Calculated properties

| crystal | space group | system | theory | remark | result | experiment |
|---|---|---|---|---|---|---|
| DyLaRu6C4 | P6/mmm | +3.6% biaxial strain in the (11-20) plane, other dimensions held | PBE | - | nearest-neighbor distance averaged over all atoms 2.330 Å; shortest center-to-vertex distance in the C coordination polyhedron 2.178 Å; d_max from C to its first coordination shell 2.281 Å | - |
| ordered SnS1.25Se0.75 | Cm | uniaxial [100] strain of -0.8% | HSE06@PBE | - | theoretical min. direct gap 1.201 eV | unstrained SnS1.25Se0.75 (alloy, P-3m1): optical gap 1.71 eV (300 K, piezoreflectance) |
| VMoS4 | P-6m2 | - | PBE+D3(BJ) | - | N(E) within ~0.2 eV of EF 0.294 states/eV per atom; spin polarization around the Fermi energy -38.50 %; maximum local spin moment 0.694 Bohr magnetons | - |
| PdPt3 | Pmmm | - | EAM (force field) | - | atomic volume 14.9 Å^3/atom | - |
| LiAgFeTe2 | C2/m | P = 6 GPa | MACE-MPA-0 (machine-learned potential) | not the ground state | atomic volume 23.0 Å^3/atom | - |
| TiSn2Se6 | - | ultrathin sheet | PBE | - | unit-cell parameter a 3.715 Å; unit cell dimension b 20.01 Å; nearest-neighbor distance averaged over all atoms 2.645 Å; thickness t measured between outermost atomic centres 3.245 Å; shortest center-to-vertex distance in the Sn coordination polyhedron 2.702 Å; d_max from Sn to its first coordination shell 2.778 Å | - |
| PtNiGeSi | Pm | - | PBE | - | shortest center-to-vertex distance in the Pt coordination polyhedron 2.444 Å; d_max from Pt to its first coordination shell 2.966 Å | - |
| trigonal Te | P3_221 | uniaxial [11-20] strain of -1.6% | PBEsol | - | atomic volume 31.5 Å^3/atom | unstrained Te (P3221): volume 33.77 Å³/atom (diffraction) |
| CoPt2NiSi4 | Pm | under biaxial strain of -3% in the (010) plane, other dimensions fixed | PBEsol | doubtful: the average over energy may be far from the value at the Fermi level itself, and can even change the other way | N(E) within ~0.2 eV of EF 0.261 states/eV per atom | - |
| ZnMnSeTe | R-3m | FM | LDA | - | N(E) within ~0.4 eV of EF 0.571 states/eV per atom; spin polarization around the Fermi energy -15.15 %; maximum local spin moment 3.768 Bohr magnetons | - |
| ordered Rb0.5Li0.5F | C2/c | uniaxial [100] strain of +0.8% | PBEsol | - | theoretical band gap Eg 6.36 eV | - |
| ordered Ta0.5Nb0.5Co2 | F-43m | NM calculation | PBEsol | - | theoretical band gap Eg 0.00 eV | - |
| VSi2C2Sn | P3m1 | - | PBEsol | - | atomic volume 14.6 Å^3/atom | - |
| SnGeO4 | P2/c | -2% biaxial strain in the (001) plane | WC | - | E_strained − E_unstrained 9.417 meV/atom; average in-plane stress (tensile positive) -7.288 GPa | - |
| Li2ZnCdP2 | P-4m2 | uniaxial [100] strain of +1% | HSE06@PBE | - | theoretical band gap Eg 1.69 eV | - |
| Ni2InBi | P4mm | P = 12 GPa | r2SCAN | - | atomic volume 16.1 Å^3/atom | - |